{"compound": "Ag2 Ge1 S3", "space_group": "Cmc21", "method": "LC-ωPBE", "calculated min. direct gap [eV]": 6.971, "observed": "smallest direct gap = 2.13 eV (powder, UV-vis diffuse reflectance)"}
{"compound": "In2 O5 Si1", "space_group": "Pnma", "method": "mBJ", "calculated min. direct gap [eV]": 4.404}